First-principles data

MgGeO₃ (magnesium metagermanate) in No. 11, +3% uniaxial strain along [010] by rev-vdW-DF2 => calculated band-gap energy 2.76 eV [lab value: unstrained MgGeO3 (Pbca): optical gap = 5.68 eV (polycrystal, 295 K, diffuse reflectance)]
PbMgS2 in P3m1, at 8 GPa by GGA-PBEsol => calculated band-gap energy 0.66 eV
MoCr₂C in No. 63 by DFT-LDA => electronic density of states near the Fermi level (within about 0.2 eV) 0.754 states/eV per atom
ZrIrCo₄ in No. 216, +1% uniaxial strain along [001] by HISS => electronic density of states near the Fermi level (within about 0.2 eV) 0.243 states/eV per atom, spin polarization P close to the Fermi level -50.27 %, maximum spin magnetic moment on a single atom 2.243 Bohr magnetons
Sr2Pd3CuBi4 in P-4m2, -1.6% uniaxial strain along [100] by HISS => volume 25.1 Å^3/atom
zinc-blende AlAs in F-43m, -3% biaxial strain in the (001) plane, other dimensions held by GGA-PBEsol => strain energy E_s 22.60 meV/atom, average in-plane normal stress (+ tensile, − compressive) -5.536 GPa
B2 CoFe in No. 221, +1.5% biaxial strain in the (110) plane by DFT-LDA => volume 10.8 Å^3/atom [lab value: unstrained CoFe (Pm-3m): volume = 11.66 Å³/atom (diffraction)]
Ag₃InP₂O₈ in No. 12, +1.5% biaxial strain in the (001) plane by GGA-PBEsol => volume 12.7 Å^3/atom
C₁₈H₁₂N₂O₂ in No. 5, at 4 GPa by HISS => calculated minimum direct energy gap 3.795 eV
double perovskite Ba₂YSbO₆ in No. 225 by HSE => cell parameter a 8.414 angstrom, theoretical density 6.481 g/cm³, mean nearest-neighbor separation 2.209 angstrom, minimum first-shell distance around Y 2.219 angstrom, distance from yttrium to the furthest atom in its first coordination sphere 2.219 angstrom [lab value: a = 8.403 Å]
ordered In₀.₅Al₀.₅As in No. 156 by evGW0@PBEsol => calculated minimum direct energy gap 1.102 eV
CuNbO₃ in No. 14 by GGA-PBEsol => volume 10.9 Å^3/atom [lab value: CuNbO3 (C2/m): volume = 13.54 Å³/atom (diffraction)]
MgHg₂S₃ in No. 8, Imm2 order by SCAN+rVV10 => volume 24.3 Å^3/atom
SiGe₃N₄O₂ in No. 1, +4.5% biaxial strain in the (001) plane, other dimensions held by HSE => calculated minimum direct energy gap 4.079 eV, average in-plane normal stress (+ tensile, − compressive) 12.81 GPa
Ba2CoNaN in P4/mmm by r²SCAN => electronic density of states near the Fermi level (within about 0.2 eV) 0.481 states/eV per atom, VRH shear modulus G 23.48 GPa, E_VRH 59.77 GPa, C11 78.32 GPa, C12 8.03 GPa, C13 16.20 GPa
CeNiSi in No. 194 by GGA-PBEsol => formation enthalpy -0.73 eV per atom